At the HSE12s level, FeB (P6̄m2, hexagonal) ([11̄00] axis strained by +1.5%, remaining dimensions unchanged) shows a computed energy gap of 0.00 eV. In the lab, unstrained FeB (Pnma) shows a band gap of 0 eV (a metal, no gap).

According to r²SCAN, HgZn₇S₇Se (P3m1, trigonal) has a hole conductivity effective mass (directional harmonic mean) of 0.413 m0 and an optical transition energy (median) of 6.351 eV.

At the AM05 level, MnPd2Ga (Fm-3m) shows a net magnetization of 1.04 μ_B/atom.

According to vdW-DF2, Cs₂TlBr₃ (Immm, orthorhombic) (remark: doubtful) has a conduction-band effective mass of 0.63 m0.

According to PBE0@PBE, RbKBrI (P4/mmm, tetragonal) (biaxial ε_∥ = +0.8%, (110) plane) has a computed energy gap of 5.85 eV.

At the BEEF-vdW level, V3Te4 (C2/m) shows a net magnetization of 0.31 μ_B/atom.

According to HSE06, MnAu₃Ga (P2₁/m, monoclinic) ((010)-layered antiferromagnetic order) has a net magnetization of 0.00 μ_B/atom.

At the mBEEF level, RbPrSe₂ (R3̄m, rhombohedral) shows a computed energy gap of 0.00 eV.

According to r²SCAN, InCu₂SnBi (C2/m, monoclinic) has an average distance from the Cu site to the atoms in its nearest-neighbour shell of 2.751 Å.

According to HSE06, Hf₂VSi₂Ge (Cmmm, orthorhombic) has a computed energy gap of 0.00 eV.

According to r2SCAN+D3(BJ), Sr₄CaZn (P4/mmm, tetragonal) has a mean density of states in a window of roughly ±0.2 eV centred on E_F of 1.137 states/eV per atom.

At the HSE06 level, LiAlSe₂ (I4̄2d, tetragonal) shows a computed energy gap of 3.99 eV. Experiment gives LiAlSe2 (Pna21) a band gap of 3.6 eV (powder, optical band gap).

According to r²SCAN, Hg8S6TeSe (Pm) (remark: doubtful: two programs disagree under PBEsol) has an atomic volume of 27.7 A^3/atom.

According to PET-OMat-S (machine-learned potential), MnFeCoNi₉ (P4mm, tetragonal) has an atomic volume of 11.0 A^3/atom.

At the MACE-MPA-0 (machine-learned potential) level, LaCe₂Sn₃Bi₆ (C2/m, monoclinic) (uniaxial strain ε = +3% along [010]) shows a total energy per atom referenced to zero strain of 1.045 meV atom⁻¹ and a stress along the uniaxial loading direction (positive for tension) of 0.296 GPa.

According to MVS, POBr₃ (Pmn2₁, orthorhombic) (in the unit cell of POCl₃) has a computed energy gap of 4.22 eV.